Computed values

Within PBEsol, intermetallic RuPtAgGa (F-43m, #216) is found to have a volume of 14.7 Å³ per atom.

Within PET-MAD-S 1.6 (machine-learned potential), CaAl2Si2-type BaMg2As2 is found to have a volume of 27.1 Å³ per atom.

Within MS2, ordered Si0.5Sn0.5 (P-6m2, #187) (+2.25% (0001) biaxial strain) is found to have a volume of 28.0 Å³ per atom.

titanium aluminide (I41/amd, #141) was studied in CHGNet 0.3.0 (machine-learned potential), where its volume equals 16.5 Å³ per atom.

barium carbonate (R3m, #160) was studied in PBEsol, where its volume equals 14.7 Å³ per atom. As measured, BaCO3 (Pnma) has a volume of 15.19 Å³/atom (diffraction).

Within PET-OMAD-S (machine-learned potential), In2AlPSb2 (I-4m2) is found to have a volume of 29.5 Å³ per atom.

Within SevenNet-0 (machine-learned potential), CrB-type niobium monoboride (-1% [010] uniaxial strain) is found to have a volume of 11.5 Å³ per atom. Experiment gives unstrained NbB (Cmcm) a volume of 11.39 Å³/atom (diffraction).

K2CaF4 (I4/mmm) was studied in r²SCAN, where its volume equals 18.5 Å³ per atom.

Within PBEsol, ZrTaNb2N4 (P4mm) is found to have a volume of 10.8 Å³ per atom.

Within PBE, D022 NbPd3 (I4/mmm, #139) is found to have a volume of 15.6 Å³ per atom. When it is measured, the volume is 15.01 Å³/atom (diffraction).

zinc-blende CdTe (F-43m) was studied in revTPSS, where its volume equals 35.3 Å³ per atom. In the lab, it shows a volume of 34.01 Å³/atom (diffraction).

wurtzite ZnO (P63mc) (+3.6% biaxial strain in the (0001) plane) was studied in PBE, where its volume equals 12.6 Å³ per atom. Experimentally, unstrained ZnO (P63mc) has a volume of 11.90 Å³/atom (298 K, diffraction).